Computed values

Ti5MoRh4 (P4/mmm) by r2SCAN meta-GGA => resistivity times mean free path along worst axis 39.7 ×10⁻¹⁶ Ω m²
KCr5Se8 (C2/m) by r2SCAN meta-GGA => elastic constant (C11) 89.3 GPa, elastic constant (C12) 28.6 GPa, elastic constant (C13) 31.9 GPa, elastic constant (C22) 120 GPa, elastic constant (C23) 30.2 GPa, elastic constant (C33) 83.8 GPa
Mn3VO6 (Cmc21) by r2SCAN+U => electron mass (along c) 0.93 m_e, electron mass (along a) 15 m_e
Sc6GeSe5 (C2/m) by r2SCAN meta-GGA => mean interband ε2 from 800 to 2500 nm 7.6
Sc2PdZn (Fm-3m) by r2SCAN meta-GGA => bulk modulus 101 GPa
ferropseudobrookite (ferrous dititanate) by r2SCAN+U => volume 11.6 Å³/atom [expt.: volume = 11.62 Å³/atom (diffraction)]
Sc6Bi2SbSe3 (C2/m) by r2SCAN meta-GGA (remark: metallic, and in good metals electrons carry most of the heat) => bulk over shear modulus 1.64, longitudinal sound speed 4.66 km/s, transverse sound speed 2.70 km/s, mean sound speed 3.00 km/s, Debye temperature 312 K, minimum lattice thermal conductivity 0.69 W/(m K)
TiSbTe (Immm) by r2SCAN meta-GGA (remark: metallic, and in good metals electrons carry most of the heat) => bulk over shear modulus 1.46, longitudinal sound speed 4.60 km/s, transverse sound speed 2.75 km/s, mean sound speed 3.04 km/s, Debye temperature 317 K, minimum lattice thermal conductivity 0.69 W/(m K)
La6Cu5Al (Cmmm) by r2SCAN meta-GGA => states at the Fermi level per eV per atom of its element (La 5d) 0.98, states at the Fermi level per eV per atom of its element (La 4f) 0.11, states at the Fermi level per eV per atom of its element (Cu 3d) 0.12, states at the Fermi level per eV per atom of its element (Al 3p) 0.37
CsCl-type PrZn by r2SCAN meta-GGA => formation energy -0.32 eV/atom
CaMnSnO4 (Imma) by r2SCAN+U => formation energy -2.36 eV/atom
Ba3LaAg4 (P4/mmm) by r2SCAN meta-GGA => absorption of a small sphere in water (400 to 700 nm) 24 μm²/μm³, absorption of a small sphere in water (700 to 1350 nm) 14 μm²/μm³
Ba3UZr2O9 (P-3m1) by r2SCAN+U => sizes of spin moments (with spin-orbit coupling, U) 1.54 μB, net spin moment (with spin-orbit coupling) 1.91 μB per formula unit
PbPdCl4 (I-4m2) by r2SCAN+rVV10 => volume 27.5 Å³/atom
Ti5CrFe4 (P4/mmm) by r2SCAN meta-GGA => plasma frequency 3.53 eV, rms Fermi velocity 3.77 ×10⁵ m/s, resistivity times mean free path 17.5 ×10⁻¹⁶ Ω m², lowest plasma frequency 2.79 eV, highest plasma frequency 3.84 eV, resistivity times mean free path along best axis 14.2 ×10⁻¹⁶ Ω m²
CaEu2ReO6 (P21/c) by r2SCAN meta-GGA => states at Fermi level with spin-orbit coupling 0.82 per eV per atom
YAg6Si2 (P4/mmm) by r2SCAN meta-GGA => volume 17.9 Å³/atom
GeOSe (I212121) by r2SCAN meta-GGA => field gradient Vzz (Ge) 3.34 ×10²¹ V/m², field gradient's asymmetry (Ge) 0.47, quadrupole coupling size (Ge) 15.8 MHz, highest NQR line (Ge) 2.59 MHz, field gradient Vzz (O) 12.4 ×10²¹ V/m², field gradient's asymmetry (O) 0.47
YbAg2 (Imma) by r2SCAN meta-GGA => nearest neighbours (Ag–Ag) 2.72 Å, nearest neighbours (Yb–Ag) 3.18 Å
Ni2Ir (Immm) by r2SCAN meta-GGA => states at Fermi level with spin-orbit coupling 0.87 per eV per atom, cohesive energy with spin-orbit coupling 5.17 eV/atom
CsCu3O2 (P-3m1) by r2SCAN meta-GGA => bulk over shear modulus 2.12, longitudinal sound speed 2.71 km/s, transverse sound speed 1.46 km/s, mean sound speed 1.63 km/s, Debye temperature 176 K, minimum lattice thermal conductivity 0.41 W/(m K)
Ac2Sc2Ge2C (I4/mmm) by r2SCAN meta-GGA => colour CIELAB (L*) 71, colour CIELAB (a*) 1, colour CIELAB (b*) 3, colour CIELAB (C*) 3
RbTlZnF6 (P312) by r2SCAN meta-GGA => electron density of states mass 0.89 m_e, effective density of conduction states at 300 K 2.1e+19 per cm³, distance to the next conduction band 4.48 eV, hole mass 20 m_e, hole density of states mass 18 m_e, effective density of valence states at 300 K 2e+21 per cm³
Tl2NpBr8 (C2/m) by r2SCAN+rVV10 => states at Fermi level with spin-orbit coupling 0.32 per eV per atom
AgCuZrS3 (Cmcm) by r2SCAN meta-GGA => volume 18.6 Å³/atom
Sr2AgBr5 (C2/c) by r2SCAN+rVV10 => energy above hull 0.0 meV/atom, cohesive energy 3.74 eV/atom, density 4.84 g/cm³
Pt4GaSb (P4/mmm) by r2SCAN meta-GGA => volume 17.9 Å³/atom
Rh4ZnB3 (Pmmm) by r2SCAN meta-GGA => absorption of a small sphere in water (400 to 700 nm) 16 μm²/μm³, absorption of a small sphere in water (700 to 1350 nm) 7.0 μm²/μm³
TaCo4Ir (F-43m) by r2SCAN meta-GGA => wavelength (dip in reflectance) 600 nm, reflectance (dip in reflectance) 51 %
CsFePO4·6H2O (Imm2) by r2SCAN+U => magnetic moment 0.16 μB/atom
C2H5O6P (P21/c) by r2SCAN+rVV10 => formation energy -1.22 eV/atom
MgGa6Al2 (C2/c) by r2SCAN meta-GGA => plasma frequency 5.15 eV, rms Fermi velocity 8.18 ×10⁵ m/s, resistivity times mean free path 16.2 ×10⁻¹⁶ Ω m², lowest plasma frequency 4.21 eV, highest plasma frequency 6.34 eV, resistivity times mean free path along best axis 11.4 ×10⁻¹⁶ Ω m²